[r²SCAN] Cr3HfCN3 (space group P4/mmm): E_f = -0.82 eV/atom
[PBEsol] AgSbTe2 (space group Cmmm): density = 7.539 g cm⁻³, average nearest-neighbor distance ⟨dNN⟩ = 2.934 Å, length of lattice vector a = 5.975 Å, b-axis lattice constant = 8.369 Å, lattice parameter c = 4.271 Å, mean Ag-site bond distance (CN = 6) = 2.940 Å [experiment: AgSbTe2 (Fm-3m): density 7.12 g/cm³ (X-ray density)]
[PBEsol] Nb4Ga3Al (space group Pmm2): E_f = -0.35 eV/atom
[PBEsol] CaCu5-type YCo5, [11-20] axis strained uniaxially by +1.5%: length of lattice vector a = 4.834 Å, lattice parameter c = 3.884 Å, density = 8.021 g cm⁻³, average nearest-neighbor distance ⟨dNN⟩ = 2.456 Å, shortest Co–neighbor distance in the first coordination shell = 2.376 Å, maximum distance from Co to its first-shell neighbors = 2.455 Å [experiment: unstrained YCo5 (P6/mmm): a = 4.914, c = 3.982 Å (diffraction), density 7.69 g/cm³ (approximate)]
[SevenNet-0 (machine-learned potential)] Hf2InP (space group P63/mmc): frequency of the lowest Γ-point optical mode (negative values denote imaginary frequencies) = 37.07 cm⁻¹
[HSE06+D3(BJ)] Nb2ZrSeTe5 (space group P3m1), biaxially strained by +2.4% in the (0001) plane, cell otherwise fixed: density of states N(E) averaged over approximately EF ± 0.2 eV = 0.464 states/eV per atom
[PBEsol] CuAgGa2Se4 (space group P1): energy relative to the ordered I-4 structure = 49.67 meV/atom
[HSE06] NbW6Al (space group R-3m): frequency of the lowest Γ-point optical mode (negative values denote imaginary frequencies) = 111.5 cm⁻¹
[PET-OMAD-S (machine-learned potential)] TaPb2 (space group Fddd): frequency of the lowest Γ-point optical mode (negative values denote imaginary frequencies) = 43.65 cm⁻¹
[MACE-MPA-0 (machine-learned potential)] HfWCN (space group P3m1): frequency of the lowest Γ-point optical mode (negative values denote imaginary frequencies) = 42.53 cm⁻¹
[r²SCAN] CoNi6Sb (space group P4/mmm), +0.5% (110) biaxial strain: density of states N(E) averaged over approximately EF ± 0.2 eV = 0.922 states/eV per atom, degree of spin polarisation around EF = -64.87 %, highest spin moment of any atom = 2.088 μ_B, strain energy per atom = 0.537 meV/atom, mean in-plane stress (negative in compression) = 1.675 GPa
[SCAN] LaLuCu2O4 (space group P-3m1): E_f = -2.54 eV/atom
[r²SCAN] Fe5Ge (space group P-3m1), biaxially strained by +1% in the (11-20) plane, cell otherwise fixed: density of states N(E) averaged over approximately EF ± 0.2 eV = 0.628 states/eV per atom, degree of spin polarisation around EF = -44.30 %, highest spin moment of any atom = 2.638 μ_B
[SevenNet-0 (machine-learned potential)] ZrNiAgSi2 (space group I-4m2): E_f = -0.40 eV/atom
[SevenNet-l3i5 (machine-learned potential)] Ti2Co3Al2 (space group R3m): elastic constant C44 = 38.49 GPa, Poisson's ratio from the Hill-averaged bulk and shear moduli = 0.402, longitudinal wave speed cL in a polycrystal = 5.525 km s⁻¹, polycrystalline transverse sound velocity = 2.237 km s⁻¹, Debye temperature ΘD from the average sound velocity = 318.6 K
[PBEsol] Hf3Ta4N7 (space group C2/m): frequency of the lowest Γ-point optical mode (negative values denote imaginary frequencies) = 71.34 cm⁻¹
[r2SCAN+rVV10] SnSTe (space group Cm): density = 5.218 g cm⁻³, average nearest-neighbor distance ⟨dNN⟩ = 2.642 Å, length of lattice vector a = 27.78 Å, b-axis lattice constant = 3.909 Å, lattice parameter c = 6.673 Å, angle between the a and c axes of the conventional cell = 102.1 degrees
[r²SCAN] Zr2FeRh (space group P4/mmm): density = 8.325 g cm⁻³, average nearest-neighbor distance ⟨dNN⟩ = 2.790 Å, length of lattice vector a = 3.236 Å, lattice parameter c = 6.498 Å, shortest distance between rhodium and a neighbouring atom = 2.840 Å
[PET-OMat-S (machine-learned potential)] In3Al3Sb4As2 (space group P3m1): frequency of the lowest Γ-point optical mode (negative values denote imaginary frequencies) = 25.71 cm⁻¹
[optB86b-vdW] Zr3Pt (space group Cmcm): density of states N(E) averaged over approximately EF ± 0.2 eV = 0.983 states/eV per atom
[PBEsol] Ba3Mg2Cu2Bi4 (space group P-3m1), biaxially strained by +2% in the (0001) plane, cell otherwise fixed: strain energy per atom = 7.533 meV/atom, mean in-plane stress (negative in compression) = 1.953 GPa
[r2SCAN+SOC] AgPd2Zn (space group P4/mmm), initial space group P4/mmm (remark: doubtful): mean Fermi velocity ⟨vF⟩ = 9.679 10⁵ m/s
[HSE06] TiPd2 (space group I4/mmm), [100] axis strained uniaxially by -1.5%: theoretical band gap = 0.00 eV
[LDA] CsCl-type FeSi: volume per atom = 10.0 Å³/atom